We ran RPBE on Mg5Zn3O8 (space group R3m) and found that its computed band gap is 2.48 eV.

When Ge3SiO8 (space group P2, no. 3) (+4.5% shear strain between [001] and [010]) is calculated with PBE, the computed band gap is 2.12 eV.

When Tl5Te3 (space group I4/mcm, no. 140) (+1% biaxial strain in the (100) plane) is calculated with rev-vdW-DF2, the computed band gap is 0.00 eV. In experiments on unstrained Tl5Te3 (body-centered tetragonal, I4/mcm), the band gap is 0 eV (a metal, no gap).

We ran revPBE+D3(BJ) on InGaAlAs3 (space group P3m1, no. 156) (+5.4% shear strain between [0001] and [11-20]) and found that its computed band gap is 0.21 eV.

When TiCoNi2Ge4 (space group Pm, no. 6) is calculated with PBEsol, the computed band gap is 0.00 eV.

When ZrSn3S8 (space group R-3m) is calculated with HSEsol, the computed band gap is 1.41 eV.

When rutile MgF2 is calculated with HSE06@PBE, the computed band gap is 9.46 eV. As measured, MgF2 (P42/mnm) has a band gap of 12.0 eV.

We ran optB88-vdW on brannerite-type ZnV2O6 (space group C2/m) and found that its computed band gap is 2.16 eV. Measurements on it find a band gap of 2.09 eV (powder, diffuse reflectance).

We ran PBEsol on AgBiOTe (space group P4/nmm, no. 129) (+1.12% shear strain between [100] and [001]) (remark: doubtful: the gap is so narrow that the bands may be crossed or inverted) and found that its computed band gap is 0.06 eV.

We ran PBE on WVSe4 (space group P21/c, no. 14) (spins ferromagnetic) and found that its computed band gap is 0.00 eV.

When hexagonal Mg2Ni (-1% biaxial strain in the (11-20) plane) is calculated with r²SCAN, the computed band gap is 0.00 eV.

We ran GW (G₀W₀@PBE) on epsilon-InSe (space group P-6m2) and found that its computed band gap is 0.86 eV. Experiment gives InSe (P-6m2) a band gap of 1.31 eV (4 K, near-band-edge photoluminescence peak).

When InGa2P2As (space group I-4m2) is calculated with GW (G₀W₀@PBE), the computed band gap is 1.50 eV.

When 2H-SiGe (-1% uniaxial strain along [1-100]) is calculated with HSE06@PBE, the computed band gap is 0.88 eV. Experiment gives Si0.5Ge0.5 (alloy, amorphous) an optical gap of 1.45 eV (film, hydrogenated a-Si,Ge:H, about 50 at.% Ge, glow discharge, Tauc plot).

When AgCu7O4 (space group R-3m, no. 166) is calculated with HSE06+D3(BJ), the computed band gap is 1.94 eV.

We ran PBEsol on GaAl3 (space group Cmmm, no. 65) and found that its computed band gap is 0.00 eV.